Simulation summary

triclinic WO<sub>2</sub>(TeO<sub>3</sub>) (P-1, no. 2) was studied in r2SCAN+D4, where its ΔH<sub>f</sub> equals -1.78 eV atom⁻¹.
rhombohedral LiMn<sub>2</sub>AsO<sub>6</sub> (R3, no. 146) was studied in r2SCAN+U, where its ΔH<sub>f</sub> equals -1.91 eV atom⁻¹.
tetragonal Sr<sub>2</sub>CoO<sub>2</sub>Br<sub>2</sub> (I4/mmm, no. 139) was studied in r2SCAN+U+rVV10, where its current spin polarization P (maximized over direction) equals 0.0 %, its largest altermagnetic band splitting equals 0.00 eV and its average altermagnetic (AM) splitting of opposite-spin bands equals 0.000 eV.
orthorhombic lead chloroiodide (Amm2, no. 38) was studied in HSE06, where its calculated bandgap equals 2.94 eV.
Within r2SCAN, orthorhombic MgAu<sub>2</sub> (Cmmm, no. 65) is found to have a negative of the reaction energy for N<sub>2</sub> uptake of 1.57 eV per molecule and a gravimetric N<sub>2</sub> uptake in the first step of 0.7 %.
Tl3LuF6 (P21/c) (no spin) was studied in PBE, where its ΔH<sub>f</sub> equals -2.67 eV atom⁻¹.
Within r2SCAN, tetragonal LaWRu<sub>4</sub>Ge<sub>3</sub> (I4mm, no. 107) is found to have an atomic volume of 16.8 A^3/atom.
Within PBE, tetragonal ZrTaOs<sub>2</sub>Ir<sub>4</sub> (I4/mmm, no. 139) is found to have a ρ of 19.16 g/cm^3, an energy above the convex hull of competing phases of 57 meV/atom, a cohesive energy of the solid of 8.07 eV atom⁻¹ and a D(E<sub>F</sub>) of 0.77 per eV per atom.
monoclinic La<sub>8</sub>Mg<sub>3</sub>Al<sub>2</sub>Si<sub>7</sub> (Pm, no. 6) was studied in r2SCAN+rVV10, where its ΔH<sub>f</sub> equals -0.68 eV atom⁻¹.
monoclinic AcOI<sub>2</sub> (C2/m, no. 12) was studied in r2SCAN+rVV10, where its magnetization M equals 0.00 μB/atom.
Within DD-RSH-CAM with spin-orbit coupling, TlSe-type thallium indium telluride is found to have a calculated smallest vertical gap relative to the band gap E<sub>g</sub>, both from DD-RSH-CAM of 0.02 eV.
Zr2FeNiSb2 (I-42d) was studied in HSE06, where its calculated bandgap equals 0.95 eV.
Within r2SCAN, LiMgNbRu (F-43m) is found to have an atomic volume of 15.4 A^3/atom.
monoclinic Ni<sub>9</sub>O<sub>8</sub>F<sub>2</sub> (C2/m, no. 12) was studied in r2SCAN+U, where its magnetization M equals 0.95 μB/atom.
tetragonal Ba<sub>2</sub>ZnN<sub>2</sub> (I4/mmm, no. 139) was studied in r2SCAN+rVV10, where its atomic volume equals 22.1 A^3/atom. Measurements on it find a volume of 22.51 Å³/atom (diffraction).
Mg3BeSe4 (I-42m) was studied in HSE06, where its magnetization M equals 0.00 μB/atom.